Simulation summary

Ti4FeNi (P4/mmm)
functional: hybrid DFT (HSE06)
calculated energy band gap: 0.00 eV

La2YScO6 (P-6m2)
functional: MACE-MPA-0+D3(BJ) (machine-learned potential)
incompressibility: 107 GPa

ordered Fr$_3$SeI$_{0.5}$Br$_{0.5}$ (P-6m2)
functional: DFT (r2SCAN)
calculated minimum vertical band gap: 1.782 eV

Co$_2$RuScC (P4/mmm), +1% biaxial strain parallel to (001)
functional: PET-OMat-S (machine-learned potential)
remark: without LO-TO splitting
ω$_{max}$(Γ): 565 cm^-1

SrMgCdSn2 (F222)
functional: DFT (PBEsol)
lattice constant a: 6.610 Å
unit-cell parameter b: 6.574 Å
c-axis lattice parameter: 12.60 Å
crystal density: 5.601 g/cc
average nearest-neighbor distance: 3.019 Å
average nearest-neighbor distance around Cd (CN = 4): 2.898 Å

BaAg2Si2 (I4/mmm), +1% biaxial strain in the (110) plane
functional: DFT (r2SCAN)
lowest Γ-point phonon frequency excluding acoustic modes (imaginary reported as negative): 63.34 cm^-1

Al$_2$MgSe$_2$S$_2$ (P2)
functional: DD-RSH-CAM
calculated energy band gap: 4.17 eV

RbKZnSn (P21/m), +3.6% biaxial strain in the (001) plane
functional: DFT-LDA
ΔE vs. the undeformed cell: 3.908 meV atom⁻¹
average in-plane normal stress (+ tensile, − compressive): 0.508 GPa

CsAg2F3 (Immm)
functional: evGW0@r²SCAN
calculated energy band gap: 3.07 eV

InScS$_2$ (R-3m), -1.5% biaxial (0001) strain at constant perpendicular cell length
functional: hybrid DFT (HSE06)
calculated minimum vertical band gap: 2.061 eV
ΔE vs. the undeformed cell: 4.436 meV atom⁻¹
average in-plane normal stress (+ tensile, − compressive): -1.972 GPa

Zn$_2$SnRb$_2$Te$_4$ (C2/m)
functional: DFT (PBEsol)
remark: doubtful
ε(0): 20.1

coesite (silicon(IV) oxide), -1% biaxial strain parallel to (010)
functional: Vashishta (force field)
volume: 11.6 Å^3/atom
expt.: unstrained SiO2 (C2/c): volume = 11.39 Å³/atom (diffraction)

V$_2$TiSi$_2$C$_5$ (P3m1)
functional: DFT (PBEsol)
remark: without LO-TO splitting
ω$_{max}$(Γ): 788 cm^-1

Sn$_2$ScLiO$_6$ (R3), +2.4% axial strain along [0001] at fixed cross-section
functional: DFT (PBEsol)
calculated minimum vertical band gap: 2.568 eV

Sr2NiGe (R3m)
functional: OFR2
volume: 30.7 Å^3/atom

Pb$_2$AgBr$_5$ (C2/c)
functional: hybrid DFT (HSE06)
calculated energy band gap: 3.03 eV